formula, space group, case, functional, result, observed
cation-ordered wurtzite N4WZn3, -, -1.2% equibiaxial strain in (100), PBEsol, lattice parameter along the a axis 6.571 Å; cell parameter along the b axis 5.553 Å; c 5.242 Å; mass density 7.570 g/cc; avg. NN distance rNN 1.923 Å; minimum distance from W to its nearest neighbors 1.862 Å, "N4WZn3 (Pmn21): a = 6.56, b = 5.681, c = 5.324 Å (synchrotron powder XRD, on the paper's own axes)"
W3MoSe8, Pmm2, +1.6% uniaxial strain along [100], rev-vdW-DF2, lattice parameter along the a axis 3.355 Å; cell parameter along the b axis 13.04 Å; c 5.703 Å; mass density 8.517 g/cc; avg. NN distance rNN 2.540 Å; minimum distance from Mo to its nearest neighbors 2.541 Å, -
Zr2N2S, P63/mmc, -1.5% uniaxial strain along [1-100], LDA, lattice parameter along the a axis 3.538 Å; c 12.66 Å; mass density 5.804 g/cc; avg. NN distance rNN 2.225 Å; minimum distance from Zr to its nearest neighbors 2.094 Å; longest Zr–X distance (X = first-shell neighbor) 2.168 Å, "unstrained Zr2N2S (P63/mmc): a = 3.611, c = 12.818 Å (diffraction)"
klockmannite cupric selenide, P63/mmc, +1.5% equibiaxial strain in (0001), r2SCAN, lattice parameter along the a axis 4.047 Å; c 17.25 Å; mass density 5.806 g/cc; avg. NN distance rNN 2.387 Å; minimum distance from Se to its nearest neighbors 2.336 Å; longest Se–X distance (X = first-shell neighbor) 2.471 Å, "unstrained CuSe (B18, P63/mmc): a = 3.976, c = 17.243 Å; unstrained CuSe (klockmannite (α), P63/mmc): density 5.99 g/cm³"